Tl₂Te₃ (thallium telluride) (space group Cc, No. 9) | r2SCAN+D4 | formation energy -0.20 eV per atom [experiment: Tl2Te3 (C2/c): formation enthalpy -90.2 kJ/mol (at 298 K, by electromotive force measurements)]
CsCl-type LuPd (space group Pm-3m) | AM05 | formation energy -0.88 eV per atom
CoCO₃ (space group R-3c, No. 167) | PET-OMATPES (a learned potential that was trained on r2SCAN), at its own relaxed structure and not DFT's | formation energy -1.34 eV per atom [experiment: formation enthalpy -1.48 eV/atom (298 K)]
SrCd₂Sb₂ (strontium cadmium antimonide) (space group P-3m1, No. 164) | rev-vdW-DF2 | formation energy -0.52 eV per atom
HgSO₄ (space group Pmn2₁, No. 31) | PET-MAD (a learned potential that was trained on r2SCAN), at its own relaxed structure and not DFT's | formation energy -1.13 eV per atom [experiment: formation enthalpy -704.17 kJ/mol (298 K)]
CrB-type YSi (space group Cmcm) | PBE0 | formation energy -0.91 eV per atom [experiment: formation enthalpy -135 kJ/mol, or -0.698 eV/atom (298 K)]
AuSe (gold selenide) (space group C2/m, No. 12) | AM05 | formation energy -0.06 eV per atom [experiment: formation enthalpy -3.9 kJ/mol (β, 298 K)]
Y-Ag compound YAg₂ (space group I4/mmm, No. 139) | PET-MAD (a learned potential that was trained on r2SCAN), at its own relaxed structure and not DFT's | formation energy -0.31 eV per atom [experiment: formation enthalpy -79.8 kJ/mol, or -0.2757 eV/atom (high-temperature direct synthesis calorimetry)]